Simulation summary

According to PBE+D3(BJ), 1T-NiTe2 (+0.75% isotropic strain within the (10-10) plane) (remark: without LO-TO splitting) has a highest optical phonon frequency at Γ of 221 1/cm.

According to MEAM (force field), NiAl2 (P-3m1, #164) (+1.5% isotropic strain within the (0001) plane) (remark: without LO-TO splitting) has a highest optical phonon frequency at Γ of 331 1/cm.

According to MACE-MPA-0 (machine-learned potential), CdSnSeTe (R3m, #160) (remark: without LO-TO splitting) has a highest optical phonon frequency at Γ of 124 1/cm.

According to MEAM (force field), 4H-SiC (P63mc) (+2.25% biaxial strain in the (0001) plane) (remark: without LO-TO splitting) has a highest optical phonon frequency at Γ of 1157 1/cm. As measured, unstrained SiC (3C (zinc blende), F-43m) has a highest zone-centre phonon of 797.5 cm⁻¹ (292 K, FTIR reflectance).

At the PBEsol level, VN (P6_3/mmc, #194) (-1% isotropic strain within the (0001) plane) (remark: without LO-TO splitting) shows a highest optical phonon frequency at Γ of 727 1/cm.

At the PBEsol level, LiNbO3 (P4mm, #99) (under +2.25% shear between [001] and [110]) (remark: without LO-TO splitting) shows a highest optical phonon frequency at Γ of 747 1/cm. When unstrained LiNbO3 (R-3) is measured, the highest zone-centre phonon is 738 cm⁻¹ (powder, Raman scattering).

According to PBEsol, AgCuAl (C2/m, #12) (remark: without LO-TO splitting) has a highest optical phonon frequency at Γ of 286 1/cm.

At the PBEsol level, LaScAl2O6 (Imm2) (remark: without LO-TO splitting) shows a highest optical phonon frequency at Γ of 748 1/cm.

At the PBE level, Pb3S2Se (P-3m1, #164) (+1.5% strain applied along the [0001] axis) (remark: without LO-TO splitting) shows a highest optical phonon frequency at Γ of 219 1/cm.

At the r2SCAN level, CsCl-type RuGa (remark: without LO-TO splitting) shows a highest optical phonon frequency at Γ of 219 1/cm.

According to LDA, orthorhombic SiSe2 (+1.5% isotropic strain within the (001) plane) (remark: doubtful: it relaxed to a cell whose proportions differ from the given one's by over 8%; without LO-TO splitting) has a highest optical phonon frequency at Γ of 499 1/cm. Measurements on unstrained SiSe2 (bulk chain structure of edge-sharing tetrahedra, Ibam) find a highest zone-centre phonon of 515 cm⁻¹ (Raman).

According to PET-OMat-S (machine-learned potential), BiSb (R3m, #160) (+1.5% isotropic strain within the (11-20) plane) (remark: without LO-TO splitting) has a highest optical phonon frequency at Γ of 124 1/cm.